Simulation summary

[DFT-PBEsol] tetragonal Nb₃Cu₂ (space group #139): lowest optical phonon at the zone centre (negative if imaginary) = 105.2 cm⁻¹, resistivity from phonons at 300 K (in the basal plane) = 17.56 μΩ cm, resistivity from phonons at 300 K (along c) = 23.04 μΩ cm, electron-phonon coupling constant λ = 0.478, electrons' mean free path at 300 K = 6.203 nm
[WC] tetragonal CaMg₂Cu₃ (space group #123): density of states within about 0.2 eV of the Fermi level = 0.409 states/eV per atom
[DFT-PBEsol] monoclinic Cs₂PbZn₂O₄ (space group #12): mean distance from the O site to its first shell of neighbours = 2.016 Å
[DFT-PBEsol] Ga4N2PAs (space group I-42m): lowest optical phonon at the zone centre (negative if imaginary) = 111.2 cm⁻¹, mean lattice thermal conductivity at 300 K = 23.76 W/(m K), lattice thermal conductivity across the c axis at 300 K = 24.66 W/(m K), lattice thermal conductivity along the c axis at 300 K = 21.98 W/(m K), mean lattice thermal conductivity at 300 K with a single isotope of each element = 24.19 W/(m K)
[PET-OMat-S (machine-learned potential)] rhombohedral LaPt₄Al₃ (space group #166), biaxial ε_∥ = +0.75%, (112̄0) plane: lowest optical phonon at the zone centre (negative if imaginary) = 60.48 cm⁻¹
[DFT-r2SCAN] tetragonal Na₂SrMgBi₂ (space group #115) (remark: doubtful): hole mass (harmonic mean over directions) = 1.389 m_e
[MS2] monoclinic Rb₂YScSe₄ (space group #10) (remark: doubtful: it includes the strain energy of another functional's geometry): formation energy = -1.80 eV per atom
[PBEsol on HSE06 bands with spin–orbit coupling] rhombohedral ScInAl₂N₄ (space group #166), biaxial ε_∥ = -1.2%, (0001) plane (remark: doubtful): hole mobility at 300 K (mean over directions) = 68.27 cm²/(V s), hole mobility at 300 K (normal to the strained plane) = 107.2 cm²/(V s)
[DFT-PBEsol] rhombohedral AgCNS (space group #160), +1.5% strain applied along the [11̄00] axis: energy relative to the unstrained cell = 0.194 meV/atom, uniaxial stress, positive in tension = 0.194 GPa
[r²SCAN+D3(BJ)-ATM] Ba2AlTaO6 (space group Fm-3m), at 8 GPa: volume = 12.1 Å³ per atom
[mBEEF] tetragonal YMo₂Al₄ (space group #139): density of states within about 0.2 eV of the Fermi level = 0.446 states/eV per atom
[PET-OMAD-S+D3(BJ) (machine-learned potential)] orthorhombic mercury selenide (space group #62), biaxial ε_∥ = -0.75%, (100) plane (remark: doubtful: it relaxed to a cell whose proportions differ from the given one's by over 8%): energy relative to the unstrained cell = 0.543 meV/atom, mean in-plane stress, positive in tension = -0.465 GPa
[GAM] tetragonal CsLiI₂ (space group #129), +3% strain applied along the [001] axis: energy relative to the unstrained cell = 1.917 meV/atom, uniaxial stress, positive in tension = 0.520 GPa
[DFT-HSE06] orthorhombic InGa₂P₃ (space group #21) (remark: doubtful: it includes the strain energy of another functional's geometry): formation energy = -0.44 eV per atom
[MACE-MPA-0 (machine-learned potential)] Sc2InAlN4 (space group R3m): formation energy = -1.15 eV per atom
[PET-OMAD-S (machine-learned potential)] tetragonal MgY₂ScN (space group #123): formation energy = -0.86 eV per atom
[DFT-HSE06] orthorhombic HfTi₂V₆Mn₃ (space group #71): volume = 13.5 Å³ per atom
[DFT-PBEsol] rhombohedral GaBP₂ (space group #160): formation energy = -0.16 eV per atom
[DFT-HSE06] tetragonal Cd₅SeTe₄ (space group #119): calculated smallest direct gap = 1.432 eV; vs observed: Cd5SeTe4 (alloy, F-43m): band gap 1.43 eV (photoluminescence)
[DFT-PBEsol] orthorhombic SnGe₂SiO₈ (space group #65): lowest optical phonon at the zone centre (negative if imaginary) = 147.6 cm⁻¹, mean electronic relative permittivity = 4.296, mean lattice thermal conductivity at 300 K = 21.12 W/(m K), mean lattice thermal conductivity at 300 K with a single isotope of each element = 21.86 W/(m K), long-wavelength refractive index (mean over directions) = 2.073
[DFT-r2SCAN] cubic ZrAl₇ (space group #225): volume = 16.8 Å³ per atom
[DFT (LDA)] RbGaGeBr6 (space group P312): formation energy = -1.18 eV per atom
[PET-MAD-S 1.6 (machine-learned potential)] orthorhombic Nb₃MoRu₂ (space group #65), biaxial ε_∥ = -0.75%, (001) plane: volume = 16.0 Å³ per atom
[DFT (LDA)] tetragonal MoRu₂Cu (space group #139): density of states within about 0.2 eV of the Fermi level = 1.025 states/eV per atom, mean Fermi velocity = 3.744 10⁵ m/s